Simulation summary

* TiVP2 in Imm2, +1.6% biaxial strain in the (010) plane: SevenNet-0 (machine-learned potential) V/N 14.6 Å³/atom
* trigonal Te, at a pressure of 8 GPa: DFT-LDA V/N 26.8 Å³/atom; vs observed: Te (P3221) at ambient pressure: volume 33.77 Å³/atom (diffraction)
* SSi₃O₈ in C2: GGA-PBE V/N 14.2 Å³/atom
* GeSiCSn in Pmm2: r²SCAN V/N 18.0 Å³/atom